According to DFT-r2SCAN, NiNaF5 [P212121] has a rigidity modulus of 16 GPa and a tensile modulus of 42 GPa.
At the DD-RSH-CAM with spin-orbit coupling level, AlLaN2 [Pna21] shows a computed excess of the smallest direct bandgap over the fundamental bandgap at the DD-RSH-CAM level of 0.08 eV.
At the r²SCAN with the gap of HSE06, with independent particles level, orthorhombic Ta2CaO6 shows a k_film(365 nm) of 0.00 and a film RI at 365 nm of 2.22.
At the DFT-r2SCAN level, Be4SeO7 [F-43m] (temperature: 300) shows a r2SCAN-BTE phonon thermal conductivity at 300 K, maximised over all directions of 50.37 W m⁻¹ K⁻¹, a Tr(κ_L)/3 of the isotopically pure material at 300 K (BTE, r2SCAN functional) of 51.64 W m⁻¹ K⁻¹, a Γ_4ph/Γ_total of heat-carrying phonons at 300 K (r2SCAN, BTE) of 5.1 %, a mean free path above which phonons carry half of the heat at 300 K (Boltzmann transport, r²SCAN) of 109.0 nm, a lattice thermal conductivity along the a axis at 300 K from the Boltzmann transport equation with r2SCAN of 50.37 W m⁻¹ K⁻¹ and a lattice thermal conductivity along the b axis at 300 K (BTE, r2SCAN) of 50.37 W m⁻¹ K⁻¹.
At the r²SCAN+rVV10 level, VTaCu2Ag2Cs2Te8 [P2] shows a ρ of 5.32 g/cc, a formation energy with respect to competing phases of 63 meV atom⁻¹ and a cohesion energy of 3.58 eV/atom.
At the DFT-r2SCAN level, the (501) facet of Os5Zr4Sc [P4/m] shows a γ_surf of 2.82 J m-2.
At the DFT-r2SCAN level, the (111) facet of Co7Mn [Fm-3m] shows a γ_surf of 2.42 J m-2.
At the r²SCAN+rVV10 level, the (10-13) facet of WSe2 [P-6m2] (remark: may be polar) shows a γ_surf of 1.19 J m-2.
At the DFT-r2SCAN level, Mn3P [I4mm] shows an average volume per atom of 12.8 Å3/atom. Experimentally, Mn3P (I-4) has a volume of 12.13 Å³/atom (diffraction).
According to DFT-r2SCAN, Mo6ZrS8 [P1] has a computed Kane energy at the minimum direct band gap of 0.05 eV.
At the r²SCAN+D4 level, Ag2Li4Te3 [P-3m1] shows a computed bandgap energy of 2.03 eV.
According to Boltzmann equation in r²SCAN, ZnGa2SnP4 [I-42m] (temperature: 500) has an isotropic average of the lattice thermal conductivity tensor at 500 K (Boltzmann transport, r2SCAN meta-GGA) of 26.86 W m⁻¹ K⁻¹, a lattice thermal conductivity along the least conductive direction at 500 K (BTE, r2SCAN) of 26.06 W m⁻¹ K⁻¹, a κ_L anisotropy (max/min) at 500 K from the r²SCAN phonon BTE of 1.05, a mean phonon Γ/ω at 500 K (r2SCAN BTE) of 0.82 % and a wave-like tunneling fraction of the lattice thermal conductivity at 500 K from the Boltzmann transport equation with r2SCAN of 0.42 %.
At the r²SCAN+rVV10 level, Ta2Nb2C3S2 [P-3m1] shows a computed bandgap energy of 0.00 eV.
According to r²SCAN+rVV10, the (0001) facet of Au3BS3 [P-3m1] has an ionization potential of 5.61 eV.
At the DD-r²SCANH level, ReSmCs2N4 [Pmn21] (remark: 4f levels left out) shows a bandgap difference (lowest direct − fundamental, DD-r2SCANH) of 0.01 eV.
According to DFT-r2SCAN, LaYO2(O2) [Cm] has a lattice thermal conductivity along the a axis at 300 K from the Boltzmann transport equation with r2SCAN of 9.21 W m⁻¹ K⁻¹, a lattice thermal conductivity along the b axis at 300 K (BTE, r2SCAN) of 9.20 W m⁻¹ K⁻¹, a phonon thermal conductivity along the c axis at 300 K from r2SCAN Boltzmann transport calculations of 6.95 W m⁻¹ K⁻¹, a mean free path above which phonons carry half of the heat at 300 K (Boltzmann transport, r²SCAN) of 33.4 nm, a Tr(κ_L)/3 of the isotopically pure material at 300 K (BTE, r2SCAN functional) of 8.50 W m⁻¹ K⁻¹ and a Γ_4ph/Γ_total of heat-carrying phonons at 300 K (r2SCAN, BTE) of 4.4 %.
According to DFT-r2SCAN, InIr5Sc2B2 [P4/mbm] has a rigidity modulus of 106 GPa and a tensile modulus of 276 GPa.
According to r²SCAN+rVV10, Bi2AlCs3 [Pbca] has a formation enthalpy of -0.48 eV/atom.
According to r²SCAN+rVV10, PbSb2 [P4/nmm] has a median-to-maximum ratio of the plasma frequencies along the three principal axes of 0.62, a flat-surface solar absorptance of 11 %, a luminous transmittance in daylight (10 nm film) of 20 %, a plasmonic quality factor −ε_1/ε_2 at 633 nm of 2.73, a power reflection coefficient at 633 nm of 89 % and a ΔR between polarizations at 633 nm of 4 points.
According to DFT-PBEsol, HgBa4Si [I4] has a formation enthalpy of -0.30 eV/atom.
According to r²SCAN+U+rVV10, CuBF5 [P21/c] has a lowest optical phonon frequency of 44 cm-1.
At the HSE06+D3 level, BONH2 [P21] shows a formation enthalpy of -1.19 eV/atom.
According to r²SCAN+U, MoCu2O4 [I-42d] has a magnetic moment per atom of 0.00 μ_B/atom.
According to DFT-r2SCAN, Mn3SbN [P-4m2] has a rigidity modulus of 48 GPa and a tensile modulus of 121 GPa.